formula  symmetry  case  theory  computed band gap [eV]  expt.
Sc2Ge0.5Si1.5O7  C2/m  random substitutional alloy  HSE06  6.4  -
PbTeSe (Se content 37.1%)  Fm-3m  random substitutional alloy  HSE06  0.9  -
SrRu2O6  P63/mcm  -  r²SCAN  1.1  SrRu2O6 (P-31m): band gap 0.4 eV (single crystal, 10 K, Ru L3 RIXS)
Ca2Ge0.25Si0.75O4  Pnma  random alloy  HSE06  5.8  -
Cd0.979Sr0.021S  P63mc  random substitutional alloy  HSE06  2.3  -
Cu2Si0.25Ge0.75Se3  Cc  random alloy  HSE06  0.6  -
InN0.979As0.021  P63mc  random substitutional alloy  HSE06  0.6  -
Gd0.75Y0.25NbO4  C2/c  random substitutional alloy  HSE06  5.2  -
Sr2Pd3CuSn4  P-4m2  -  r²SCAN  0.0  -
tungsten sulfoselenide  P-3m1  -  r2SCAN+rVV10  0.8  WSeS (P3m1): optical gap 1.84 eV (film, 1 layer, photoluminescence band centre)
ZnSn0.375Si0.625P2  I-42d  random substitutional alloy  HSE06  2.0  -
Ge1.5Si1.5N4  P63/m  random substitutional alloy  HSE06  4.9  -
Ca2RhIn  Cm  -  r2SCAN+rVV10  0.0  -
Cd0.893Mg0.107SiAs2  I-42d  random substitutional alloy  HSE06  1.5  -
α-Ga4GeO8  C2/m  -  r²SCAN  3.1  -
(Ag0.6335Cu0.3665)2ZnSnS4  I-42m  random substitutional alloy  HSE06  1.2  -